Simulation summary

Calculations on the (100) surface of ZrPtSi2 [Pmn21] (4.1 Å film) with PBE yield a mean distance to the nearest neighbour of 2.518 Å, a distance between the film's outermost nuclei of 2.323 Å and a shortest distance between two atoms of 2.433 Å.

Calculations on a neutral O vacancy (site 5 of 6) in ordered Hf0.25Zr0.75O2 [Amm2, #38] (24-atom supercell, referenced to the pure elements) with SevenNet-l3i5 (machine-learned potential) yield a formation energy of 6.27 eV.

Calculations on Rb2TeBr5Cl [I4mm, #107] with LDA yield a highest zone-centre vibration of the computed cell of 251.3 cm⁻¹.

Calculations on a substitutional Br impurity at the Se site (site 1 of 3) in Mg6S2Se3Te [P3m1, #156] (1/12 substitution) with PBEsol yield a substitution energy of 1.32 eV.

Calculations on AlInGa4Se3S3 [Cm, #8] with HSE06@PBE yield a computed band gap of 1.92 eV.

Calculations on delta-TiH2(110) surface (10.8 Å thin film) with PBEsol yield a surface energy of 1.91 J/m2.

With PW91, we obtain for LuScSbBi(11-20) surface [R3m, #160] (8.6 Å thin film) a work function of 4.09 eV.

With r²SCAN, we obtain for a neutral Mg vacancy in MgLa6Al [P4/mmm, #123] (32-atom supercell, referenced to the pure elements) a formation energy of 1.76 eV.

Calculations on ordered Sn1.75Ge0.25SiC [Cm, #8] with LAK (remark: doubtful: it includes the strain energy of another functional's geometry) yield a formation energy of 0.39 eV/atom.

With PBEsol, we obtain for a neutral Cd self-interstitial in ScCd3 [P63/mmc, #194] (Cd-rich limit, 24-atom supercell) a formation energy of 2.31 eV.

With SevenNet-0 (machine-learned potential), we obtain for ordered Zr0.5Ti0.5O2 [Pc, #7] a volume of 11.3 Å³/atom.

With PBE, we obtain for orthorhombic LaTaO4 a lattice constant a of 3.974 Å, a lattice constant b of 14.96 Å, a lattice constant c of 5.668 Å, a density of 7.564 g/cm³, a mean distance to the nearest neighbour of 2.039 Å and a shortest distance between two atoms of 1.924 Å. Experimentally, LaTaO4 (Cmc21) has a = 3.946, b = 14.706, c = 5.664 Å (diffraction, on the paper's own axes).

With PBE, we obtain for YB12(001) surface [Fm-3m, #225] (3.7 Å thin film) a surface energy of 3.53 J/m2.

With r²SCAN, we obtain for Lu2Si2O7(110) surface [C2/m, #12] (15.8 Å thin film) an ionization energy of 6.98 eV.

Calculations on HfSe2 [P21/c, #14] with PBE yield a volume of 23.7 Å³/atom.

With PBE, we obtain for ordered Si1.5Ge1.5N4 [C2, #5] (remark: doubtful) a formation energy of -0.49 eV/atom.

Calculations on hexagonal NbSi2(0001) surface (8.8 Å thin film) with PBE yield a density of states within about 0.2 eV of the Fermi level of 0.807 states/eV per atom.

With PBEsol, we obtain for Zn substituting for Ga in Ga2AlAs3 [Imm2] (1 in 10) a lattice constant a of 4.012 Å, a lattice constant b of 12.05 Å, a lattice constant c of 5.692 Å, a mean distance from the doped site to its 4 nearest neighbours of 2.430 Å and a change in volume per atom of -0.352 %.

With r2SCAN+D3(BJ), we obtain for ordered GeSe1.5S0.5 [C2, #5] a hole mass (harmonic mean over directions) of 0.480 m_e.

Calculations on hexagonal Y2O3(11-20) surface [P-3m1, #164] (11.0 Å thin film) with revPBE yield a computed smallest direct gap of 2.798 eV. Experimentally, bulk Y2O3 (Ia-3) has a band gap of 5.6 eV (approximate).

Calculations on InGaAlAs3(11-20) surface [P3m1, #156] (8.2 Å thin film) with HSE06@PBE yield an electron affinity of 3.69 eV.

With HSE03, we obtain for the (010) surface of In3Al2PAs4 [Cm] (6.3 Å film) an ionization energy of 5.50 eV.

Calculations on ordered Na0.5Li0.5NbO3 [R3, #146] with r²SCAN yield a highest zone-centre vibration of the computed cell of 905.1 cm⁻¹ and an energy of mixing from LiNbO3 and NaNbO3 in the R3c structure of 16.73 meV/atom.

With PET-OMat-S (machine-learned potential), we obtain for ZnSnN2(11-20) surface [P-6m2, #187] (3.6 Å thin film) a surface energy of 0.92 J/m2.